- Cu2Sb-type MnAlGe, (001)-plane biaxial strain: -1.5%: HSE06 calculated band gap 0.00 eV [experiment: unstrained MnAlGe (P4/nmm): band gap 0 eV (metallic, no gap)]
- HgB2C8N8 (space group P-3m1, trigonal): HSE06+D3 calculated band gap 6.46 eV
- SrCd4O5 (space group C2/m, monoclinic), at the lattice parameters of SrCa4O5: HSE06 calculated band gap 1.57 eV
- C10H8Br2Cl2N2Pt (space group P-1, triclinic): r2SCAN+D3(BJ) calculated band gap 2.28 eV